Calculated properties

With DFT-r2SCAN, we obtain for Pd3RhNi [Cm, #8] a net magnetic moment μ of 0.67 μB/atom.
With DFT-r2SCAN, we obtain for LaRuMnSi2 [I-4m2, #119] an elastic stiffness coefficient c13 of 81.98 GPa, an elastic stiffness coefficient c33 of 159.8 GPa, an elastic stiffness coefficient c44 of 97.29 GPa, a largest on-site spin moment of 3.218 μ_B, a μ_orb of the most magnetic element of 0.022 μ_B and a VRH Poisson's ratio of 0.233.
With r²SCANh, we obtain for LaCdPS [R-3m, #166] a theoretical minimum direct band gap of 1.562 eV.
Calculations on Hg3AsI3 [Pm, #6] with PET-OMAD-S (machine-learned potential) yield a lowest zone-centre optic mode frequency (negative when imaginary) of 18.23 1/cm.
Calculations on TiAu4 [Pnma, #62] with DFT-HSE06 yield a D(E) averaged from about 0.4 eV below to about 0.4 eV above E_F of 0.311 states/eV per atom and a total energy with respect to the I4/m structure of 2.29 meV per atom.
With DFT-r2SCAN, we obtain for In4GaAlAs6 [Cm] (+1.6% biaxial strain in the (001) plane, other dimensions held) an E_strain of 6.081 meV per atom and a mean in-plane stress σ_∥ (positive = tensile) of 2.258 GPa.
With rVV10, we obtain for C4S6 [P2_1/c, #14] (external pressure of 1.5 GPa) an electron effective mass m* of 1.03 m_0.
With DFT-PBEsol, we obtain for CsKNaSb [P-3m1, #164] (remark: without LO-TO splitting) a highest phonon wavenumber at q = 0 (without LO–TO splitting) of 153 1/cm.
Experiment gives unstrained SrO2 (I4/mmm) a volume of 13.76 Å³/atom (diffraction). With DFT-HSE06, we obtain for SrO2 (strontium dioxide) [I4/mmm, #139] (-2% uniaxial deformation along [100]) a mean atomic volume of 13.8 Å3/atom.
Calculations on PbCd3S4 [Pm, #6] with DFT-HSE06 yield a mean atomic volume of 27.6 Å3/atom.
Calculations on GaBP2 [P3m1, #156] (biaxially strained by -1.6% in the (11-20) plane) with DFT-r2SCAN yield a mean atomic volume of 15.4 Å3/atom.
Calculations on Pb2BiNbO6 [C2/m, #12] with DFT-r2SCAN yield a theoretical minimum direct band gap of 2.124 eV.